ordered InGa$_{0.5}$Al$_{0.5}$O$_3$ (space group P$\bar{6}$m2), ε$_{biax}$ = -2.25% in the (0001) plane, all other strains zero by DFT (PBEsol) -> calculated lowest direct bandgap 2.210 eV
TiO$_2$-II (space group Pbcn), under uniaxial strain of +1% in the [001] direction by vdW-DF-cx -> calculated lowest direct bandgap 2.718 eV [expt.: unstrained TiO2 (anatase, I41/amd): smallest direct gap 3.5 eV]
ordered Al$_{0.5}$Ga$_{0.5}$N (space group P4/mmm) by DFT (PBEsol) -> calculated lowest direct bandgap 2.221 eV
orthorhombic CsSnBr$_3$ (space group Pnma) by HSE06@PBE -> calculated lowest direct bandgap 3.398 eV
CdZnF4 (space group Cmmm) by hybrid DFT (HSE06) -> calculated lowest direct bandgap 5.314 eV
orthorhombic Ca$_2$Si, under uniaxial strain of -3% in the [010] direction by HSE06@PBE -> calculated lowest direct bandgap 0.897 eV [expt.: unstrained Ca2Si (Pnma): band gap 0.9 eV (298 K, from conductivity slope or optical absorption edge, not stated which)]
zinc-blende ZnS (space group F-43m), +0.5% biaxial strain in the (111) plane by DFT (PBEsol) -> calculated lowest direct bandgap 2.017 eV [expt.: unstrained ZnS (zincblende, F-43m): band gap 3.66 eV (300 K, direct)]
Li$_2$BiVO$_6$ (space group R3) by DFT (PBEsol) -> calculated lowest direct bandgap 1.313 eV
palmierite-type Ba3Nb2O8 (space group R-3m), +4.5% uniaxial strain along [1-100] by HSE06@PBE -> calculated lowest direct bandgap 6.154 eV
LiBeP (space group P4/nmm) by GW (G0W0@LDA) -> calculated lowest direct bandgap 2.551 eV
CuAlSiO$_4$ (space group I2$_1$2$_1$2$_1$), at 3 GPa by hybrid DFT (HSE06) -> calculated lowest direct bandgap 2.968 eV
wurtzite InAs by HSEsol -> calculated lowest direct bandgap 0.398 eV [expt.: InAs (wurtzite, P63mc): band gap 0.44 eV (nanostructure, 300 K, polarized photocurrent spectroscopy)]
Zn$_2$Ta$_2$O$_7$ (space group C2/m) by AM05 -> calculated lowest direct bandgap 3.485 eV
Al$_2$NP (space group Cm) by hybrid DFT (HSE06) -> calculated lowest direct bandgap 1.421 eV
LuIn$_2$GaO$_6$ (space group R3), cell parameters taken from ScIn$_2$GaO$_6$ by r2SCANh -> calculated lowest direct bandgap 4.260 eV
PbZnTe2 (space group P-4m2) by DFT (PBEsol) -> calculated lowest direct bandgap 1.239 eV